First-principles data

TaNbPo6 (Amm2) / r2SCAN+rVV10 / density 10.77 g/cm³ / energy above competing phases 13 meV/atom / cohesive energy 3.86 eV/atom / states at Fermi level 0.48 per eV per atom
ThS (P63/mmc) / DFT-HSE06 / computed band gap 0.00 eV [observed: ThS (Fm-3m): band gap = 0 eV (a metal, no gap)]
Sr3Mg4Zn2N6 (C2/m) / DFT-r2SCAN / net moment 0.00 μB per atom
NaAl4W3Re4O27 (P21) / DFT-r2SCAN / density 6.11 g/cm³ / energy above competing phases 56 meV/atom / cohesive energy 6.05 eV/atom / states at Fermi level 0.17 per eV per atom
ZrTi2GeN (Cmcm) / DFT-PBEsol / energy of formation -1.24 eV per atom
Nb2Ni (P42/mnm), (201) surface / DFT-r2SCAN / surface energy 2.58 J/m²
alpha-Ga4GeO8 (C2/m) / DFT-r2SCAN / density 5.65 g/cm³ / energy above competing phases 1 meV/atom / cohesive energy 4.94 eV/atom
Ni2GaAl2 (P-3m1) / DFT-r2SCAN / energy of formation -0.56 eV per atom
Cu5Ge5Si2 (P-3m1), no spin / DFT-r2SCAN / energy of formation 0.01 eV per atom
NH4WO3 (P-4m2), (110) surface / DFT-r2SCAN (remark: perhaps lowered by a distortion) / surface energy 0.67 J/m²
GdTaO3 (Amm2) / DFT-HSE06 / volume 12.9 Å³ per atom
BaAg (P63/mmc) / r2SCAN+rVV10 / volume 41.0 Å³ per atom [observed: BaAg (Pnma): volume = 35.86 Å³/atom (diffraction)]
Ca4CrRhV2O12 (P-1) / r2SCAN+U / volume 10.8 Å³ per atom
(10-11)-oriented LiTaI6 surface (R-3) / r2SCAN+rVV10 (remark: may be polar) / surface energy 0.25 J/m²
Ba3Al2Bi4 (C2/c), temperature: 900, bands: hse06, carriers: holes, doping: 19 / strained cells' stresses (r2SCAN) / longitudinal modulus, as AMSET was given it 48 GPa
rhombohedral perovskite LAO / r2SCANh / static permittivity 25.9 [observed: static permittivity = 24 (perovskite, 300 K, length-dependent impedance measurement)]